Simulation summary

| Crystal | Space group | Case | measured | Method | Remark | Result |
|---|---|---|---|---|---|---|
| PtSSe | - | freestanding sheet | - | PBE | doubtful | E_vac − E_VBM 6.34 eV |
| GaS | R-3m | (0001) plane strained biaxially by +2.4% | GaS (3-layer polytype, R-3m): band gap 2.55 eV (film, room-temperature photoluminescence) | PBE+D3(BJ) | - | calculated smallest direct gap 0.863 eV |
| Mo3ReS8 | Pmm2 | - | - | PBE+D3(BJ) | - | formation enthalpy -0.86 eV per atom |
| orthorhombic GeS | - | -1% strain applied along the [010] axis | - | rev-vdW-DF2 | - | E_strained − E_unstrained 0.306 meV per atom; longitudinal stress in uniaxial tension (+) or compression (−) -0.539 GPa |